Simulation summary

compound; symmetry; case; method; remark; volume [Å³ per atom]; experimental value
CuAg5Sn2; Pm; -0.5% uniaxial strain along [001]; PBEsol; -; 17.5; -
Cu₄AgNi₂; Imm2, orthorhombic; -; PET-OMat-S (machine-learned potential); -; 12.3; -
SnCdO₃; R3c, rhombohedral; ordered R3 structure with 100% unlike-atom pairs; PBEsol; -; 12.4; -
ZnCuPt₂; Pmmm, orthorhombic; -; r²SCAN; -; 13.9; -
MoBiN₃; Ama2, orthorhombic; -; LDA; -; 14.9; -
Bi₂Cd; P3̄m1, trigonal; -; HSE06; -; 31.3; -
Al₂Ir₂FeMnNb₂; P4̄m2, tetragonal; +0.75% (001) biaxial strain; PBEsol; -; 14.0; -
Ga₆AuCa; P4/mmm, tetragonal; at a pressure of 5 GPa; PBEsol; -; 18.0; -
Hg₄Mg₃Se₇; R3m, rhombohedral; ordered R3m structure with 14% unlike-atom pairs; HSE06; -; 28.2; -
IrCr₅; P4/mmm, tetragonal; +1.5% (001) biaxial strain; MACE-MPA-0 (machine-learned potential); -; 12.6; -
Ni₂PtTiSi₄; Pm, monoclinic; -; r²SCAN; -; 13.8; -
Ni₂PbBr₆; P3̄1m, trigonal; -; rVV10; -; 28.2; -
Ca4Mg2As2BiSb; Cm; -0.5% uniaxial strain along [001]; SevenNet-0 (machine-learned potential); -; 28.6; -
MnLiKCl₆; P312, trigonal; -; r²SCAN; -; 26.2; -
MnPt; P4/mmm, tetragonal; -; LDA; doubtful: the run may have ended in a false, metastable or unconverged electronic or spin state; 13.3; volume = 14.66 Å³/atom (diffraction)
Co₆BSnPb; P4₂/mmc, tetragonal; -; PBEsol; -; 11.8; -
Pu₂SOH₂; P4̄m2, tetragonal; -; HSE06; -; 16.8; -
TiZrHf₂N₄; C2/m, monoclinic; -; r²SCAN; -; 11.2; -
Ag₃PO₄; P4̄3n, cubic; +1.5% (001) biaxial strain; HSE06; -; 14.1; unstrained Ag3PO4 (P-43n): volume = 13.68 Å³/atom (diffraction)
MgBi2O6; P-31m; -; MACE-MPA-0 (machine-learned potential); -; 13.6; -
Ni₃RuCu₃Mo; Cm, monoclinic; -; PBEsol; -; 11.8; -
PbCdSTe; R3m; at 0.5 GPa; PET-MAD-S 1.6 (machine-learned potential); -; 27.1; -
alpha-Bi₂SeO₅; -; -; MACE-MPA-0+D3(BJ) (machine-learned potential); -; 16.1; volume = 15.91 Å³/atom (293 K, diffraction)
Fe₅Cr₃; Cmmm, orthorhombic; -; PBEsol; doubtful; 10.5; -
PbPd₅As; P4/mmm, tetragonal; -1.6% (001) biaxial strain; PBEsol; -; 16.2; -
BeSnPb₃Te₅; R3m, rhombohedral; -; MACE-MPA-0 (machine-learned potential); -; 32.6; -
AlGa₃N₂As₂; Pm, monoclinic; +1% (001) biaxial strain; PET-OMat-S (machine-learned potential); -; 17.0; -
Al₄Rh₃; R3̄m, rhombohedral; -; r²SCAN; -; 14.6; -
Hg₃ZnS₄; P4̄3m, cubic; -; vdW-DF; -; 26.6; -
GaInAsSb; P4/mmm, tetragonal; at a pressure of 1.5 GPa; r²SCAN; -; 23.1; -
Ir₆Hf₃LuY₂; Immm, orthorhombic; -; PBEsol; -; 17.9; -
Ti3HfC4; Cmmm; -1% biaxial strain in the (001) plane; PET-OMat-S (machine-learned potential); -; 10.7; -